With r²SCAN+D3(BJ)-ATM, we obtain for Ge2SnS2Se4 [P3m1] a volume per atom of 23.2 A^3/atom. Calculations on SnH3Cl [Cmc21] (P = 4 GPa) with r²SCAN+rVV10 yield a volume per atom of 14.3 A^3/atom. With LDA, we obtain for Rh3P3I4Cl2 [Cm] a volume per atom of 22.8 A^3/atom. Calculations on RhSn2 [Fm-3m] (-1% biaxial strain in the (001) plane) with HSE06 yield a volume per atom of 20.8 A^3/atom. In the lab, unstrained RhSn2 (I4/mcm) shows a volume of 19.37 Å³/atom (diffraction).